According to SCAN0, InGa7AsP7 [Pmm2] (close pair) has a calculated widest DOS gap near the Fermi level E_F of 2.829 eV and a calculated highest occupied to lowest unoccupied eigenvalue gap of 2.829 eV. At the M06-SX level, In on the Ga site (In_Ga) (site 1 of 2) in Ga2AlAs3 [C2221] (1 in 8) shows a calculated widest DOS gap near the Fermi level E_F of 1.842 eV and a calculated highest occupied to lowest unoccupied eigenvalue gap of 1.842 eV. According to M06-SX, Al4CO4 [Cmc21] has a calculated widest DOS gap near the Fermi level E_F of 5.316 eV and a calculated highest occupied to lowest unoccupied eigenvalue gap of 5.316 eV. At the hybrid DFT (HSE06) level, La on the Y site (La_Y) in YF3 [P-3c1] (1 in 6) shows a calculated widest DOS gap near the Fermi level E_F of 9.898 eV and a calculated highest occupied to lowest unoccupied eigenvalue gap of 9.898 eV. At the hybrid DFT (HSE06) level, a neutral Te monovacancy (V_Te) in CsRbTe [F-43m] (24-atom cell) shows a calculated widest DOS gap near the Fermi level E_F of 1.619 eV and a calculated highest occupied to lowest unoccupied eigenvalue gap of 0.901 eV. At the PBE0 level, Ti substituting for V (site 1 of 3) in V3GaO8 [Cm] (16.7% Ti) (remark: doubtful: the cells may differ in a second way, such as a distortion that only some of them made, so their differences needn't come from the stated change) shows a calculated widest DOS gap near the Fermi level E_F of 2.849 eV and a calculated highest occupied to lowest unoccupied eigenvalue gap of 2.849 eV. According to optB88-vdW, K3Ta2BiO9 [P-3m1] has a calculated widest DOS gap near the Fermi level E_F of 1.467 eV and a calculated highest occupied to lowest unoccupied eigenvalue gap of 1.467 eV. According to hybrid DFT (HSE06), In7GaP5As3 [P3m1] has a calculated widest DOS gap near the Fermi level E_F of 0.880 eV and a calculated highest occupied to lowest unoccupied eigenvalue gap of 0.880 eV. At the DFT (r2SCAN) level, a neutral O monovacancy (V_O) (2-fold site) in α-FeSO4 (36-atom cell) shows a calculated widest DOS gap near the Fermi level E_F of 0.803 eV and a calculated highest occupied to lowest unoccupied eigenvalue gap of 0.594 eV. According to HSE06+D3(BJ), Hf4TiS4Se6 [P3m1] has a calculated widest DOS gap near the Fermi level E_F of 0.593 eV and a calculated highest occupied to lowest unoccupied eigenvalue gap of 0.593 eV. According to HISS, roquesite (CuInS2) has a calculated widest DOS gap near the Fermi level E_F of 1.705 eV and a calculated highest occupied to lowest unoccupied eigenvalue gap of 1.705 eV. Measurements on it find a band gap of 1.53 eV (chalcopyrite, 300 K). At the hybrid DFT (HSE06) level, Ti on the Cr site (Ti_Cr) in CrGaSe3 [Cc] (1 in 6) (remark: doubtful) shows a calculated widest DOS gap near the Fermi level E_F of 1.266 eV. At the hybrid DFT (HSE06) level, Ge11Si5 [R3m] shows a calculated widest DOS gap near the Fermi level E_F of 1.035 eV and a calculated highest occupied to lowest unoccupied eigenvalue gap of 1.035 eV. At the DFT (LDA) level, a neutral Na-on-Zn antisite defect (Na_Zn) (site 2 of 3) in KNaZn3O4 [Cm] (27-atom cell) (remark: doubtful: the moment doesn't fit the electron count, so bands are partly filled on this k-mesh) shows a calculated widest DOS gap near the Fermi level E_F of 1.467 eV and a calculated highest occupied to lowest unoccupied eigenvalue gap of 0.000 eV. According to r2SCAN0, Sc on the Cu site (Sc_Cu) in 2H-CuAlO2 [P63/mmc] (1 in 8) has a calculated widest DOS gap near the Fermi level E_F of 1.676 eV and a calculated highest occupied to lowest unoccupied eigenvalue gap of 0.934 eV. According to DFT (r2SCAN), Sn on the As site (Sn_As) in Ga7AlP6As2 [Cmm2] (1 in 4) has a calculated widest DOS gap near the Fermi level E_F of 0.816 eV and a calculated highest occupied to lowest unoccupied eigenvalue gap of 0.000 eV. At the HISS level, S on the Se site (S_Se) (site 1 of 2) in La5AgSe8 [I-4] (1 in 16) shows a calculated widest DOS gap near the Fermi level E_F of 2.450 eV and a calculated highest occupied to lowest unoccupied eigenvalue gap of 2.450 eV. According to rVV10, SbBrCl3 [P1] has a calculated widest DOS gap near the Fermi level E_F of 2.112 eV and a calculated highest occupied to lowest unoccupied eigenvalue gap of 0.910 eV. According to DFT-PBEsol, Ca substituting for K (12-fold site) in K4Ru2OCl10 [I4/mmm] (12.5% Ca) has a calculated widest DOS gap near the Fermi level E_F of 0.667 eV and a calculated highest occupied to lowest unoccupied eigenvalue gap of 0.000 eV. At the revPBE0 level, a neutral S monovacancy (V_S) (site 2 of 4) in Pb2CdSnS4 [Pmm2] (32-atom cell) shows a calculated widest DOS gap near the Fermi level E_F of 0.892 eV and a calculated highest occupied to lowest unoccupied eigenvalue gap of 0.892 eV. At the HSEsol level, Hf substituting for Ca in CaAl4O7 [C2/c] (1 in 4) (remark: doubtful: the moment doesn't fit the electron count, so bands are partly filled on this k-mesh) shows a calculated widest DOS gap near the Fermi level E_F of 5.073 eV, a calculated highest occupied to lowest unoccupied eigenvalue gap of 0.000 eV, a net spin magnetic moment per cell of 0.750 μ_B and a largest atomic spin magnetic moment of 0.373 μ_B. According to DFT (r2SCAN), Cu on the Co site (Cu_Co) in CoCr2O4 [I41/amd] (1 in 4) has a calculated widest DOS gap near the Fermi level E_F of 1.374 eV. In the lab, undoped CoCr2O4 (Fd-3m) shows a band gap of 2.5 eV (single crystal, 10 K, optical conductivity onset from reflectivity). At the GW (G0W0 from r2SCAN) level, Bi substituting for As in CsH6AsC2Se2 [C2/c] (1 in 4) shows a calculated widest DOS gap near the Fermi level E_F of 3.980 eV and a calculated highest occupied to lowest unoccupied eigenvalue gap of 3.980 eV. At the SCAN+rVV10 level, a neutral Se-on-Bi antisite defect (Se_Bi) in BaBiSe3 [P-1] (30-atom cell) shows a calculated widest DOS gap near the Fermi level E_F of 0.736 eV and a calculated highest occupied to lowest unoccupied eigenvalue gap of 0.000 eV. Experiment gives undoped BaBiSe3 (orthorhombic BaBiSe3 type, P212121) a band gap of 0.9 eV (powder, 300 K, diffuse reflectance). According to HSE06+D3(BJ), Bi2Ge3O9 [P63/m] has a calculated widest DOS gap near the Fermi level E_F of 4.527 eV and a calculated highest occupied to lowest unoccupied eigenvalue gap of 4.527 eV. According to DFT-PBEsol, Si on the Ga site (Si_Ga) (site 2 of 2) in Ga3BP4 [P-4m2] (1 in 12) has a calculated widest DOS gap near the Fermi level E_F of 0.655 eV and a calculated highest occupied to lowest unoccupied eigenvalue gap of 0.000 eV. At the hybrid DFT (HSE06) level, Br on the I site (Br_I) (2-fold site) in Cd3SbClI2 [Pm] (1 in 8) shows a calculated widest DOS gap near the Fermi level E_F of 1.341 eV and a calculated highest occupied to lowest unoccupied eigenvalue gap of 1.341 eV. According to hybrid DFT (HSE06), a neutral O monovacancy (V_O) (next to 3 Cd and 1 Sn) in Cd4SnGeO8 [C2/m] (28-atom cell) has a calculated widest DOS gap near the Fermi level E_F of 1.050 eV and a calculated highest occupied to lowest unoccupied eigenvalue gap of 1.050 eV. At the hybrid DFT (HSE06) level, Re on the In site (Re_In) in zincblende InAs (6.25% Re) (remark: doubtful) shows a calculated widest DOS gap near the Fermi level E_F of 0.337 eV. Measurements on undoped InAs (F-43m) find a band gap of 0.36 eV. At the HISS level, Zn2SiO4 [I-42d] shows a calculated widest DOS gap near the Fermi level E_F of 5.833 eV and a calculated highest occupied to lowest unoccupied eigenvalue gap of 5.833 eV. Experimentally, Zn2SiO4 (willemite, R-3) has a band gap of 5.4 eV. According to TASK, Te substituting for P in In2Al3PAs4 [P1] (1 in 4) has a calculated widest DOS gap near the Fermi level E_F of 2.127 eV and a calculated highest occupied to lowest unoccupied eigenvalue gap of 0.000 eV. According to PBE0, Ba2MgSeO6 [Fm-3m] (remark: doubtful) has a calculated widest DOS gap near the Fermi level E_F of 3.331 eV.